Calculated properties

Formula; Space group; System; expt.; Functional; Remark; Result
Mg3Zn5S5Se3; Pm; P substituting for Se (site 3 of 3), 1 in 6; -; DFT-HSE06; doubtful: it includes the strain energy of another functional's geometry; substitutional energy 2.75 eV
Ga3AlN2P2; P1; neutral Al-on-P antisite (site 3 of 4), 32-atom cell; -; DFT-r2SCAN; -; "average outward movement of the atoms coordinating the defect site 0.158 Å; maximum host-atom displacement 1.222 Å"
Pd9MoMg2; P4/mmm; -; -; HSEsol; -; D(E) averaged from about 0.4 eV below to about 0.4 eV above E_F 0.458 states/eV per atom
tin(II) sulfide (SnS); P4/nmm; (100)-oriented surface, 10.4 Å film; SnS (orthorhombic (GeS-type, Pnma)): ionisation energy 4.87 eV ((100) face, XPS secondary cut-off); r2SCAN-L; -; ionisation energy 4.89 eV